Within optB88-vdW, the neutral V_Pt defect in Pt3Pd3Ge2Si in #143 (periodic cell with 27 atoms) is found to have an average DOS within approximately ±0.4 eV of the Fermi level of 0.241 states/eV per atom. Within r²SCAN+D3(BJ), a freestanding sheet of WSSe in #6 (thickness 1 layer) is found to have a calculated lowest direct bandgap of 1.778 eV. Measurements on WSSe (alloy, P63/mmc) find an optical gap of 1.77 eV (1 layer, micro-photoluminescence peak). Within optB88-vdW, Ti5Sn3 in #193 is found to have an average DOS within approximately ±0.4 eV of the Fermi level of 0.920 states/eV per atom. The Be_Cr defect (12-fold site) in A15 Cr (1 of 32 replaced) was studied in r2SCAN, where its average DOS within approximately ±0.4 eV of the Fermi level equals 0.738 states/eV per atom. the ordered Mg0.5Hg0.5Se(100) surface in #33 (14.8-Å-thick slab) was studied in PBEsol, where its E_vac − E_CBM equals 4.61 eV. Within r2SCAN, B2 VRu in Pm-3m is found to have an E_form of -0.28 eV atom⁻¹. Ir8Pt in #139 was studied in r2SCAN, where its mean atomic volume equals 14.3 A^3/atom. The (100) surface of IrSbAs in P21/c (11.6 Å film) was studied in HSE06, where its E_vac − E_CBM equals 4.74 eV. BaMgAsH in #129 was studied in HSE06, where its mean atomic volume equals 23.1 A^3/atom. Within r²SCAN+D4+SOC, Ag3Al5 in #1 is found to have an average DOS within approximately ±0.4 eV of the Fermi level of 0.263 states/eV per atom. Sc5ZrAu4 in #123 was studied in LDA, where its average DOS within approximately ±0.2 eV of the Fermi level equals 0.962 states/eV per atom. the ZrWCoSi2(100) surface in #119 (7.5-Å-thick slab) was studied in rVV10 (remark: doubtful: it includes the strain energy of another functional's geometry), where its surface energy γ equals 2.08 J/m2.